{"compound": "ordered PbZnSe1.75Te0.25", "space_group": "P3m1, trigonal", "method": "HSE06 hybrid DFT", "computed band gap [eV]": 0.47}
{"compound": "Mg3P2O8", "space_group": "Cmce", "method": "HSE06 hybrid DFT", "computed band gap [eV]": 7.10}
{"compound": "La3Sc2In2N7 (lanthanum scandium indium nitride)", "space_group": "I4/mmm, tetragonal", "method": "DFT (PBEsol)", "computed band gap [eV]": 0.00}
{"compound": "ordered LiNbSe0.5Te1.5", "space_group": "P3m1, trigonal", "system": "at 4 GPa", "method": "DFT-LDA", "computed band gap [eV]": 0.49}
{"compound": "ScNbO4", "space_group": "P-4m2", "method": "MS2", "computed band gap [eV]": 2.12, "measured": "ScNbO4 (monoclinic wolframite-type, P2/c): band gap 4.8 eV (powder, UV-vis diffuse reflectance)"}
{"compound": "Li6AsBi", "space_group": "P-6m2, hexagonal", "method": "HSE06 hybrid DFT", "computed band gap [eV]": 0.71}
{"compound": "Al2SSeTe", "space_group": "P1, triclinic", "system": "P1 order with 52% unlike pairs", "method": "HSE06 hybrid DFT", "computed band gap [eV]": 2.54}
{"compound": "C2H6Cl5TaS", "space_group": "Cmc21, orthorhombic", "method": "HSE06+D3(BJ)", "computed band gap [eV]": 3.56}
{"compound": "LaLiF4 (lanthanum lithium fluoride)", "space_group": "P4/mmm, tetragonal", "method": "WC", "computed band gap [eV]": 6.78}
{"compound": "Pb3Sn3S4Se2", "space_group": "P3m1, trigonal", "system": "-2% uniaxial strain along [11-20]", "method": "HSE06 hybrid DFT", "remark": "doubtful: the cells may differ in a second way, such as a distortion that only some of them made, so their differences needn't come from the stated change", "computed band gap [eV]": 0.34}
{"compound": "NbCo2Pt", "space_group": "Fm-3m", "method": "HSE06 hybrid DFT", "computed band gap [eV]": 0.00}
{"compound": "Rb2CuAuCl2Br4", "space_group": "I4/mmm, tetragonal", "system": "at 1 GPa", "method": "GW (G0W0@HSE06)", "computed band gap [eV]": 1.08}
{"compound": "Ta", "space_group": "Fm-3m", "method": "LAK", "computed band gap [eV]": 0.00, "measured": "Ta (phase not stated): band gap 0 eV (a metal, no gap)"}
{"compound": "KZrS2 (potassium zirconium sulfide)", "space_group": "R-3m, rhombohedral", "method": "HSE12s", "computed band gap [eV]": 0.00}
{"compound": "C16H8F6O6S2", "space_group": "P-1, triclinic", "method": "HSE06+D3", "computed band gap [eV]": 2.72}
{"compound": "face-centered cubic Rh", "system": "+1.2% uniaxial strain along [111]", "method": "HSE06 hybrid DFT", "computed band gap [eV]": 0.00, "measured": "unstrained Rh (Fm-3m): band gap 0 eV (a metal, no gap)"}
{"compound": "C9H7P3", "space_group": "P-1, triclinic", "method": "HSE06+D3(BJ)", "computed band gap [eV]": 1.76}
{"compound": "Hf2TaSnS8 (hafnium tantalum tin sulfide)", "space_group": "P3m1, trigonal", "method": "r²SCAN+rVV10", "computed band gap [eV]": 0.00}
{"compound": "MgCu2SiTe4", "space_group": "Amm2, orthorhombic", "system": "on the lattice of MgCu2GeTe4", "method": "HSE06 hybrid DFT", "computed band gap [eV]": 0.00}
{"compound": "ordered Sn0.25Ge0.75S", "space_group": "Pmmm, orthorhombic", "system": "at 1 GPa", "method": "r²SCAN+rVV10", "computed band gap [eV]": 0.00, "measured": "Sn0.25Ge0.75S (Pnma): band gap 1.4 eV (nanostructure, diffuse reflectance)"}
{"compound": "ZnSnN2 (zinc tin nitride)", "space_group": "Pna21, orthorhombic", "system": "on the lattice of ZnGeN2", "method": "HSE06@PBE", "computed band gap [eV]": 1.94}
{"compound": "ZrPdGa", "space_group": "P63/mmc", "method": "r2SCAN meta-GGA", "computed band gap [eV]": 0.00}
{"compound": "SrO2", "space_group": "I4/mmm", "system": "at 9 GPa", "method": "DD-RSH-CAM", "computed band gap [eV]": 6.51}
{"compound": "Sr2PtAl", "space_group": "R3m", "system": "-1.2% biaxial strain in the (0001) plane", "method": "DFT-LDA", "computed band gap [eV]": 0.00}